- Rb2PtC2 (space group P-3m1): r²SCAN+rVV10 theoretical bandgap 1.2 eV
- GeInTe3 (space group R-3, no. 148): HSE06 theoretical bandgap 1.0 eV
- BaGa2Se4 (space group I422): HSE06 theoretical bandgap 2.8 eV
- InGaTe2 (space group R3m): HSE06 theoretical bandgap 0.6 eV
- Nd8O19Se9Ti8 (space group C2/m, no. 12): HSE06 (remark: 4f levels left out) theoretical bandgap 1.4 eV
- AuBe2Ta2 (space group Cmmm, no. 65): r2SCAN theoretical bandgap 0.0 eV
- ClCsF4 (space group I4/mcm, no. 140): HSE06 theoretical bandgap 5.8 eV
- CdSn4Te5 (space group P3m1, no. 156): r²SCAN+rVV10 theoretical bandgap 0.5 eV
- La3HoO4Te2 (space group P4mm): r2SCAN (remark: 4f levels left out) theoretical bandgap 2.0 eV
- Ga2GeO6Zn (space group R3, no. 146): HSE06 theoretical bandgap 4.2 eV
- H3LiMg (space group R3c, no. 161): GW (G0W0 from r²SCAN) theoretical bandgap 6.6 eV
- HgTl3 (space group R-3m): r²SCAN+rVV10 theoretical bandgap 0.0 eV
- H2O4Sr2 (space group C2/m, no. 12): HSE06 theoretical bandgap 4.8 eV
- ThBe2Ge2 (space group I4/mmm): PBEsol theoretical bandgap 0.0 eV
- InS (space group C2/m): r²SCAN+rVV10 theoretical bandgap 1.4 eV; vs experiment: InS (orthorhombic, Pnnm): band gap 1.9 eV
- CaLa2GeCl4 (space group P-3m1): HSE06 theoretical bandgap 0.7 eV
- Mg2NiPtSb2 (space group P-4m2, no. 115): r²SCAN+rVV10 theoretical bandgap 0.0 eV
- H3ISr2 (space group P-3m1, no. 164): DD-r²SCANH with spin-orbit coupling theoretical bandgap 4.0 eV
- As2Cd2Sr (space group P-3m1, no. 164): HSE06 with spin-orbit coupling theoretical bandgap 0.8 eV
- Ag3F3MoO3 (space group R3, no. 146): DD-r²SCANH with spin-orbit coupling theoretical bandgap 4.0 eV
- Li4(BH4)Cl3 (space group P31c): HSE06 theoretical bandgap 7.7 eV
- NaRhSr2 (space group R-3m, no. 166): r2SCAN theoretical bandgap 0.0 eV
- aluminium antimonate (space group Cmmm, no. 65): DD-RSH-CAM with spin-orbit coupling theoretical bandgap 5.6 eV
- potassium pentafluorodistannate(II) (space group P-1, no. 2): HSE06 theoretical bandgap 4.1 eV
- AsBO3 (space group Cc, no. 9), start: r²SCAN: GW (G0W0 from r²SCAN) theoretical bandgap 7.5 eV
- cubic cesium hexabromohafnate: DD-r²SCANH with spin-orbit coupling theoretical bandgap 5.8 eV
- calcium magnesium nitride (space group P-3m1, no. 164): DD-r²SCANH theoretical bandgap 3.9 eV; vs experiment: band gap 3.2 eV (trigonal P-3m1, powder, 300 K, diffuse reflectance)
- HS2Ta (space group P63/mmc, no. 194): HSE06 theoretical bandgap 2.7 eV
- AsO6Sb3 (space group R-3m, no. 166): an optimally tuned hybrid with spin-orbit coupling theoretical bandgap 5.1 eV
- OsReO6 (space group P4/mmm): r2SCAN theoretical bandgap 0.0 eV
- Ba2H4Rh (space group I4/mmm, no. 139): r²SCAN+rVV10 theoretical bandgap 0.0 eV
- AuH2LiO2 (space group Ibam, no. 72): r²SCAN+D4 theoretical bandgap 1.2 eV